DFT results

## α′-Ag3In in Pm-3m, -0.5% uniaxial strain along [111]
HISS results
remark: doubtful: the k-mesh, or the interpolation on it, may be too coarse
energy relative to the unstrained structure: 0.185 meV/atom
longitudinal stress in uniaxial tension (+) or compression (−): -0.693 GPa

## rhombohedral zinc indium sulfide, (0001) in-plane biaxial strain of +0.5%
r2SCAN+D3(BJ)-ATM results
V/N: 22.9 Å^3/atom
expt.: unstrained ZnIn2S4 (R3m): volume 22.65 Å³/atom (diffraction)